Computed values

Formula & Symmetry & System & Method & Remark & Result & lab value \\
\hline
SrCaAsI & Pmm2 & - & PET-OMat-S (machine-learned potential) & - & average volume per atom 45.5 Å³ per atom & - \\
AgTa$_{2}$Sb$_{3}$ & P$\bar{4}$m2, No. 115 & - & PET-OMat-S (machine-learned potential) & - & G$_{VRH}$ 57.90 GPa; Hill-averaged Young's modulus 149.5 GPa; elastic stiffness c11 157.3 GPa; elastic stiffness c12 108.5 GPa; elastic stiffness c13 78.82 GPa; elastic stiffness c33 230.2 GPa & - \\
InGa$_{5}$N$_{6}$ & Cm, No. 8 & +2% [001] uniaxial strain & DFT (PBEsol) & - & m$_{e}$* 0.13 m_0 & - \\
ordered Hf$_{0.5}$Ti$_{0.5}$VSi$_{4}$ & Cm, No. 8 & (001) in-plane biaxial strain of +1% & MACE-MPA-0 (machine-learned potential) & - & strain energy 1.874 meV/atom; direction-averaged in-plane stress σ$_{ip}$ (positive for tension) 2.075 GPa & - \\
LiRhSc2 & Fm-3m & - & DFT (PBEsol) & - & density of states within about 0.2 eV of the Fermi energy 0.625 states/eV per atom; mean magnitude of the group velocity on the Fermi surface 4.036 10⁵ m/s & - \\
Yb$_{3}$SnO & Pm$\bar{3}$m, No. 221 & at the lattice parameters of Sr$_{3}$SnO & SevenNet-l3i5 (machine-learned potential) & - & G$_{VRH}$ 16.86 GPa; Hill-averaged Young's modulus 35.94 GPa; elastic stiffness c11 25.38 GPa; elastic stiffness c12 8.01 GPa; elastic stiffness c44 26.23 GPa & - \\
Pb2TiRuO6 & Pmm2 & +1.6% biaxial strain in the (001) plane, other dimensions held & r2SCAN meta-GGA & doubtful: the k-mesh, or the interpolation on it, may be too coarse & density of states within about 0.2 eV of the Fermi energy 0.136 states/eV per atom; spin polarisation in the vicinity of the Fermi level -81.89 % & - \\
Bi$_{8}$Te$_{9}$ & R$\bar{3}$m, No. 166 & (0001) in-plane biaxial strain of +2% & rVV10 & - & theoretical bandgap energy 0.00 eV & - \\
TiVO$_{4}$ & I$\bar{4}$m2, No. 119 & starting from the F$_{222}$ structure & DFT (PBE) & - & average volume per atom 11.3 Å³ per atom & - \\
GeSb$_{2}$Se$_{4}$ & R$\bar{3}$m, No. 166 & (0001) in-plane biaxial strain of -1.5% & DFT (PBE) & doubtful & density of states within about 0.2 eV of the Fermi energy 0.366 states/eV per atom & - \\
B20 ruthenium monosilicide & - & (110) in-plane biaxial strain of +1.5% & PBE0@PBE & doubtful: the step to a band edge, which was taken from another method's bands, may not hold here & theoretical bandgap energy 0.81 eV & unstrained RuSi (P213): band gap = 0.31 eV (activated resistivity) \\
TaW & P4/nmm, No. 129 & - & LAK & - & density of states within about 0.2 eV of the Fermi energy 0.677 states/eV per atom; mean magnitude of the group velocity on the Fermi surface 6.090 10⁵ m/s & - \\